Computed values

MoF3 in Pm-3m by PBEsol -> largest local magnetic moment (spin contribution) 1.663 μ_B; vs lab value: MoF3 (distorted ReO3 type, R-3c): ordered moment = 3 μB (for Mo)
NiTa2O6 in Cmmm by mBJ (remark: not the ground state) -> largest local magnetic moment (spin contribution) 1.802 μ_B; vs lab value: NiTa2O6 (tri-rutile, P42/mnm): ordered moment = 1.93 μB (for Ni, 2 K, neutron powder diffraction)
KCrF6 in R-3, FM configuration by r2SCAN -> largest local magnetic moment (spin contribution) 0.850 μ_B
Sr3Fe3Si2NbO14 in P321, spins parallel by DD-RSH-CAM (remark: doubtful: differences from other cells or methods may come from unequal k-meshes, smearings or other settings) -> largest local magnetic moment (spin contribution) 4.395 μ_B; vs lab value: Sr3Fe3Si2NbO14 (P321): ordered moment = 3.87 μB (for Fe, 1.8 K, neutron powder diffraction)
Cr2Te2ClI in Pmm2 by HSE06 -> largest local magnetic moment (spin contribution) 3.301 μ_B
Mn4HgO5 in I4/m, lattice fixed to that of Cd4HgO5 by HSE06 -> largest local magnetic moment (spin contribution) 4.434 μ_B
2H-CsNiF3, alternating spin-up and spin-down (0001) planes by PBEsol+U -> largest local magnetic moment (spin contribution) 1.732 μ_B; vs lab value: CsNiF3 (P63/mmc): ordered moment = 2.26 μB (for Ni, neutron diffraction)
NaMnAsO4 in I-4 by LDA -> largest local magnetic moment (spin contribution) 4.192 μ_B
MnGe2O5 in P-1 by SCAN (remark: not the ground state) -> largest local magnetic moment (spin contribution) 4.563 μ_B
VTe in Cmcm by AM05 -> largest local magnetic moment (spin contribution) 1.881 μ_B
V4CoSe8 in C2/m by HISS -> largest local magnetic moment (spin contribution) 1.867 μ_B
CrHfF6 in I4/mmm, at 9 GPa by N12 -> largest local magnetic moment (spin contribution) 3.647 μ_B
CuSiO3 in Pmma, -2.4% equibiaxial strain in (001) by AM05+SOC (remark: not the ground state) -> largest local magnetic moment (spin contribution) 0.623 μ_B, max. abs. orbital moment on a single atom 0.063 μ_B
C10H14FeN4O12 in P-1, at 2 gigapascals by TASK -> largest local magnetic moment (spin contribution) 3.885 μ_B
NaMn3O6 in C2/m by LDA+U -> largest local magnetic moment (spin contribution) 3.391 μ_B
SrMnF6 in P312, lattice fixed to that of CaMnF6 by vdW-DF-cx -> largest local magnetic moment (spin contribution) 2.640 μ_B
CsErCdTe3 in Cmcm, +1.5% uniaxial strain along [001] by HSE06 -> largest local magnetic moment (spin contribution) 3.004 μ_B
Sr2CaRuO6 in I4/m, -2.4% biaxial strain parallel to (001), zero out-of-plane strain by HSE12s -> largest local magnetic moment (spin contribution) 1.223 μ_B, strain energy per atom 14.74 meV atom⁻¹, mean biaxial stress (tension positive) -7.857 GPa
Hf2VTiO8 in C222 by HSE06 -> largest local magnetic moment (spin contribution) 0.972 μ_B
MnHfF6 in R-3 by LDA -> largest local magnetic moment (spin contribution) 4.550 μ_B
Ca2VO4 in I-42d, magnetic ordering: ferromagnetic by PBEsol+U -> largest local magnetic moment (spin contribution) 0.936 μ_B
BaCa5Ir2O12 in P1 by r2SCAN -> largest local magnetic moment (spin contribution) 1.649 μ_B
LiLa2FeO6 in R-3, under uniaxial strain of +1.5% in the [0001] direction by r2SCAN (remark: not the ground state) -> largest local magnetic moment (spin contribution) 2.466 μ_B, strain energy per atom 1.686 meV atom⁻¹, uniaxial stress (tension positive) 3.198 GPa
BaPbUCoO6 in I-4m2 by PBEsol+U (remark: doubtful: the run may have ended in a false, metastable or unconverged electronic or spin state) -> largest local magnetic moment (spin contribution) 2.884 μ_B
CuV2O6 in P-1, -2.4% equibiaxial strain in (001) by rMS-RPBEl -> largest local magnetic moment (spin contribution) 0.646 μ_B; vs lab value: unstrained CuV2O6 (triclinic, P-1): ordered moment = 0.7 μB (for Cu, 0 K, powder neutron diffraction with NMR extrapolation)
C14H20CuF12N2O2 in P2/c, at 1.5 gigapascals by TASK -> largest local magnetic moment (spin contribution) 0.578 μ_B
Pr2CoCrO6 in R-3 by PBEsol+U+SOC -> largest local magnetic moment (spin contribution) 2.501 μ_B, max. abs. orbital moment on a single atom 0.537 μ_B
TiCo in Pm-3m, under uniaxial strain of -2.4% in the [111] direction by PBEsol (remark: doubtful) -> largest local magnetic moment (spin contribution) 0.668 μ_B
tetragonal spinel ZnV2O4, at 6 gigapascals by HSE06 -> largest local magnetic moment (spin contribution) 1.810 μ_B; vs lab value: ZnV2O4 (I41/amd) at ambient pressure: ordered moment = 0.65 μB (for V, 1.8 K, neutron powder diffraction)
CsRbNiF5 in Imm2 by PBEsol -> largest local magnetic moment (spin contribution) 0.709 μ_B
Rh2O3(II)-type Fe2O3, -2.25% equibiaxial strain in (100) by r2SCAN -> largest local magnetic moment (spin contribution) 4.176 μ_B, mean biaxial stress (tension positive) -6.751 GPa; vs lab value: unstrained Fe2O3 (R-3c): ordered moment = 4.22 μB (powder, for Fe, neutron diffraction)
PbMoF6 in P312, [0001] axis strained by +3%, remaining dimensions unchanged by LDA -> largest local magnetic moment (spin contribution) 1.621 μ_B